Simulation summary

| formula | space group | case | theory | cell volume per atom [Å^3/atom] | measured |
|---|---|---|---|---|---|
| AgO2Sc | P63/mmc, hexagonal | - | DFT (PBEsol) | 14 | - |
| ordered Sc0.5In0.5N | P3m1, trigonal | (0001) biaxial strain, ε = +2.4% | DFT (PBEsol) | 15 | - |
| CGe | R-3m, rhombohedral | +2.4% uniaxial deformation along [0001] | DFT (PBEsol) | 12 | - |
| HfPdRuSi2 | I-4m2, tetragonal | - | PET-OMat-S (machine-learned potential) | 16 | - |
| BaGeHSc | P-6m2, hexagonal | - | DFT (r2SCAN) | 23 | - |
| cubic SZn | - | - | DFT (PBEsol) | 19 | volume 19.84 Å³/atom (diffraction) |
| AlGaN3Sc | P3m1, trigonal | - | DFT (PBEsol) | 10 | - |
| face-centered cubic Ir | - | (001) biaxial strain, ε = -1.5% | DFT (PBEsol) | 14 | unstrained Ir (Fm-3m): volume 14.15 Å³/atom (diffraction) |